Calculated properties

| compound | symmetry | case | method | remark | result | experiment |
|---|---|---|---|---|---|---|
| Ag2 Al2 La1 | I4/mmm, #139 | at 6 GPa | PET-OMAD-S (machine-learned potential) | doubtful: it relaxed to a cell whose proportions differ from the given one's by over 8% | average volume per atom 19.3 Å³/atom | - |
| Hf2 N4 Nb3 | P3̄m1, #164 | - | SevenNet-0 (machine-learned potential) | - | isotropic shear modulus μ (Hill approximation) 60.18 GPa; modulus of elasticity (Hill average) 166.7 GPa; elastic constant C11 343.4 GPa; elastic constant C12 207.6 GPa; elastic constant C13 204.0 GPa; elastic constant C33 277.2 GPa | - |
| C4 Hf1 Ta2 W1 | Pmm2, #25 | - | r2SCAN meta-GGA | - | D(E) averaged from about 0.2 eV below to about 0.2 eV above EF 0.292 states/eV per atom | - |
| δ-AuSn | - | +0.5% uniaxial strain along [11-20] | HSE06 hybrid DFT | - | computed bandgap 0.00 eV | unstrained AuSn (B8_1, P63/mmc): band gap 0 eV (a metal, no gap) |
| Hf1 Mg1 O3 | R3̄, #148 | - | r2SCAN meta-GGA | doubtful | directionally averaged hole effective mass (harmonic mean) 2.159 m₀ | - |
| Sr2ZnO3 | Immm | - | DFT-LDA | - | electron effective mass m* 0.31 m₀ | - |
| Al2NP | P3m1 | at 2.5 GPa | r²SCANh | - | computed bandgap 0.50 eV | - |
| h-BN | P6₃/mmc, #194 | +1% uniaxial strain along [11-20] | r²SCAN+rVV10 | - | average volume per atom 8.8 Å³/atom | unstrained BN (P63/mmc): volume 9.04 Å³/atom (diffraction) |
| Au2 Co1 Ru1 | I4̄m2, #119 | on the lattice of RuRhAu2 | PBEsol+DMFT | - | largest screened d-shell local moment in the paramagnetic phase 1.665 Bohr magnetons; highest instantaneous on-site magnetic moment of the d electrons 1.915 Bohr magnetons; QP mass enhancement 3.857 | - |
| MgYAuGa | F-43m | - | r²SCAN+D3(BJ) | - | average volume per atom 20.0 Å³/atom | - |
| diamond cubic Si | Fd-3m | - | PET-OMAD-S (machine-learned potential) | without LO-TO splitting | top zone-centre optical mode 506 cm⁻¹ | highest zone-centre phonon 520 cm⁻¹ (Raman scattering) |
| ordered Mg₀.₇₅Cd₀.₂₅O | C2/m, #12 | - | GGA-PBEsol | - | vt (polycrystal) 4.248 km/s; Debye temperature from elastic constants 644.8 K | - |